Calculated properties

- NbGaO4 (space group P2/c, no. 13): MACE-MPA-0 (machine-learned potential) volume 11.1 Å³/atom [measured: NbGaO4 (C2): volume = 12.59 Å³/atom (diffraction)]
- Al3Ga4As7 (space group R3, no. 146), neutral Al(i) defect, relative to the pure elements, supercell of 42 atoms: AM05 (remark: doubtful: it includes the strain energy of another functional's geometry) formation energy 2.93 eV